Simulation summary

LDA gives ScPbAsI2 (#187) (remark: doubtful: it includes the strain energy of another functional's geometry) an energy of formation of -0.56 eV/atom. MACE-MPA-0 (machine-learned potential) predicts that Fe3PtNi4 (#166) (+2.25% biaxial (0001) strain at constant perpendicular cell length) has an energy relative to the unstrained cell of 15.27 meV/atom and a mean in-plane stress, positive in tension of 8.481 GPa. PBE+D3(BJ) predicts that HfZrCl6 (P312) (at 1.5 GPa) has a volume of 22.5 Å³/atom. r2SCAN gives YTaO4 (#14) a volume of 13.1 Å³/atom. Experimentally, YTaO4 (P2/c) has a volume of 12.25 Å³/atom (diffraction). MACE-MPA-0 (machine-learned potential) predicts that Mo7CrN8 (#25) has a volume of 9.8 Å³/atom. PBEsol gives Sc3BN4 (#11) an energy of formation of -1.52 eV/atom. r2SCAN+rVV10 gives HfPtSe4 (#12) ((100) biaxial strain, ε = -2%) (remark: doubtful: the gap is so narrow that the bands may be crossed or inverted) a calculated band gap of 0.06 eV. GFN1-xTB (tight binding) predicts that SiGe (#164) (+4.5% biaxial (0001) strain at constant perpendicular cell length) (remark: without LO-TO splitting) has a top optical phonon of 325 cm-1. In the lab, Si0.5Ge0.5 (diamond-type random alloy, Fd-3m) shows a highest zone-centre phonon of 490 cm⁻¹ (film, 300 K, Raman scattering). PBE predicts that GaAl5N6 (#146) has a calculated smallest direct gap of 3.596 eV. PET-MAD-S 1.6 (machine-learned potential) gives Zn2GeSiN4 (Pc) (-1.2% uniaxial strain along [001]) a volume of 10.7 Å³/atom. r2SCAN gives TiIn (P4/mmm) a volume of 19.0 Å³/atom. PET-OMAD-S (machine-learned potential) predicts that CuPt-ordered In2PAs (+0.5% [0001] uniaxial strain) has a volume of 26.9 Å³/atom.